DFT results

Task: estimate the HSE06 hybrid DFT result for molybdenum trioxide (MoO₃) (Cc).
Answer: calculated band gap 3.83 eV
In experiments on MoO3 (orthorhombic alpha-MoO3, Pnma), the band gap is 3.2 eV.

Task: estimate the HSE06 hybrid DFT result for ScTa₂O₂N₃ (Cmcm).
Answer: calculated band gap 2.54 eV

Q: What does DD-r²SCANH with spin-orbit coupling give for RbCu₃Br₄ (I222)?
A: The calculated band gap is 4.23 eV.

Q: What does r2SCAN meta-GGA give for Ca3La2YO3(BO3)3 (C2)?
A: The calculated band gap is 4.43 eV.

Task: estimate the r²SCAN+rVV10 result for SrAgP (P-6m2).
Answer: calculated band gap 0.00 eV

Task: estimate the HSE06 hybrid DFT result for B2 rubidium hydride.
Answer: calculated band gap 3.28 eV
Experimentally, RbH (Fm-3m) has an optical gap of 4.91 eV (at an unstated temperature, by optical transmission).

Task: estimate the r²SCAN+rVV10 result for GaZr₂GeTe₂ (P4̄m2).
Answer: calculated band gap 0.00 eV

Q: What does PBE0 give for K2Pd(CN)4 (I41/amd)?
A: The calculated band gap is 6.55 eV.

Q: What does r2SCAN meta-GGA give for Lu₇Y₂Pd₆Cu (C2/m)?
A: The calculated band gap is 0.00 eV.

Q: What does r2SCAN meta-GGA give for Na₃HgTl (R3m)?
A: The calculated band gap is 0.00 eV.

Q: What does r2SCAN meta-GGA give for BaSiH₂ (Pnma)?
A: The calculated band gap is 0.14 eV.

Task: estimate the HSE06 hybrid DFT result for K₂Sn₃S₆ (C2/m).
Answer: calculated band gap 1.27 eV

Task: estimate the r²SCAN+rVV10 result for K₄Po₃ (P6₃mc).
Answer: calculated band gap 0.75 eV

Task: estimate the DD-r²SCANH with spin-orbit coupling result for Zr3GeO8 (I-42m).
Answer: calculated band gap 6.48 eV

Task: estimate the HSE06 hybrid DFT result for GeSi₉ (I4̄m2).
Answer: calculated band gap 1.06 eV

Task: estimate the HSE06 hybrid DFT result for SrHgPb (P63mc).
Answer: calculated band gap 0.00 eV

Q: What does HSE06 hybrid DFT give for hexagonal Y2O2S (P-3m1)?
A: The calculated band gap is 4.14 eV.
As measured, it has a band gap of 4.8 eV.

Q: What does HSE06 hybrid DFT give for Tl₂TiF₆ (P3̄m1)?
A: The calculated band gap is 4.90 eV.

Task: estimate the r²SCAN+rVV10 result for SrC6H (R3m).
Answer: calculated band gap 0.00 eV

Task: estimate the r2SCAN meta-GGA result for Zr2Rh (C2/m).
Answer: calculated band gap 0.00 eV
As measured, Zr2Rh (I4/mcm) has a band gap of 0 eV (a metal, no gap).

Task: estimate the HSE06 hybrid DFT result for niobium pentoxide (Nb₂O₅) (P2/m).
Answer: calculated band gap 3.24 eV
Experiment gives Nb2O5 (orthorhombic, Pbam) a band gap of 3.5 eV.

Task: estimate the r²SCAN+rVV10 result for aluminum oxybromide (AlOBr) (Pmmn).
Answer: calculated band gap 4.89 eV

Q: What does HSE06+D3 give for β-copper(I) iodide (P3̄m1)?
A: The calculated band gap is 2.96 eV.
Measurements on CuI (γ, cubic, F-43m) find a band gap of 3.12 eV (direct, at low temperature).

Task: estimate the r2SCAN meta-GGA result for PdCuBe₂ (Fm3̄m).
Answer: calculated band gap 0.00 eV

Task: estimate the HSE06 hybrid DFT result for Pb2GaNbO6 (R3m).
Answer: calculated band gap 3.50 eV

Task: estimate the r2SCAN meta-GGA result for Ag6GaO2 (P-3m1) (no spin).
Answer: calculated band gap 0.00 eV

Q: What does HSE06 hybrid DFT give for Cs₃Lu₃Hf₂S₁₀ (Cm)?
A: The calculated band gap is 2.88 eV.

Task: estimate the r2SCAN meta-GGA result for OsAsP (Pmn2₁).
Answer: calculated band gap 0.88 eV

Q: What does HSE06+D3 give for HfZrSeS5 (Pm)?
A: The calculated band gap is 1.69 eV.

Task: estimate the r2SCAN meta-GGA result for BiAl(BO₃)₂ (R3̄).
Answer: calculated band gap 4.77 eV

Task: estimate the G0W0 with spin-orbit coupling result for Bi₄ZrTi₂O₁₂ (Aea2).
Answer: calculated band gap 4.01 eV

Task: estimate the r2SCAN meta-GGA result for orthorhombic SiP2 (Pnma).
Answer: calculated band gap 1.62 eV
Measurements on it find an optical gap of 2.06 eV (5.5 K, A-exciton photoluminescence).